PET-OMat-S (machine-learned potential) gives CuAl2-type FeGe2 (-2.4% uniaxial strain along [001]) (remark: without LO-TO splitting) a highest zone-center phonon of 311 cm⁻¹.
PET-MAD-S 1.6 (machine-learned potential) predicts that Na2ThBr2I4 (space group C2/m) (remark: without LO-TO splitting) has a highest zone-center phonon of 177 cm⁻¹.
PET-OMAD-S+D3(BJ) (machine-learned potential) predicts that B4PAsSb2 (space group R3m) (+0.5% uniaxial strain along [11-20]) (remark: without LO-TO splitting) has a highest zone-center phonon of 774 cm⁻¹.
DFT-PBEsol gives ordered Ta0.5Nb0.5PtPd4 (space group C2/m) (remark: without LO-TO splitting) a highest zone-center phonon of 219 cm⁻¹.
DFT-PBEsol predicts that Ti5MoCo4 (space group P4/mmm) (-0.75% biaxial strain in the (110) plane) (remark: without LO-TO splitting) has a highest zone-center phonon of 345 cm⁻¹.
HISS predicts that Ta3Tl (space group P4/mmm) (at 3 GPa) (remark: without LO-TO splitting) has a highest zone-center phonon of 196 cm⁻¹.
DFT-r2SCAN predicts that CsBaN3O6 (space group R3) (on the lattice of CsCaN3O6) (remark: without LO-TO splitting) has a highest zone-center phonon of 1401 cm⁻¹.
DFT-PBEsol gives CaZnGe2 (space group R-3m) (remark: without LO-TO splitting) a highest zone-center phonon of 194 cm⁻¹.
MEAM (force field) predicts that MnFe2Co3 (space group P4/mmm) (+2.4% biaxial strain in the (110) plane, other dimensions held) (remark: without LO-TO splitting) has a highest zone-center phonon of 266 cm⁻¹.
DFT-PBEsol predicts that TaSi2 (space group Fddd) (+2.25% shear strain between [100] and [001]) (remark: without LO-TO splitting) has a highest zone-center phonon of 423 cm⁻¹.
DFT-PBEsol predicts that ZrO2 (space group C2/m) (on the lattice of TiO2) (remark: without LO-TO splitting) has a highest zone-center phonon of 998 cm⁻¹. As measured, unstrained ZrO2 (monoclinic, P21/c) has a highest zone-centre phonon of 753 cm⁻¹ (powder, Raman spectroscopy).
DFT-PBEsol predicts that Pb3CdSnS5 (space group R3m) (+1% uniaxial strain along [0001], other dimensions held) (remark: without LO-TO splitting) has a highest zone-center phonon of 239 cm⁻¹.
DFT-PBEsol gives Zn3AsBr3 (space group Pm) (remark: without LO-TO splitting) a highest zone-center phonon of 297 cm⁻¹.
SevenNet-0 (machine-learned potential) predicts that Ti4PtAg (space group Cmmm) (remark: without LO-TO splitting) has a highest zone-center phonon of 248 cm⁻¹.
DFT-PBEsol predicts that BiO2 (space group C2/c) (+2% uniaxial strain along [001]) (remark: without LO-TO splitting) has a highest zone-center phonon of 640 cm⁻¹.
PET-OMAD-S (machine-learned potential) predicts that MgHg2Te3 (space group Cmc21) (remark: without LO-TO splitting) has a highest zone-center phonon of 241 cm⁻¹.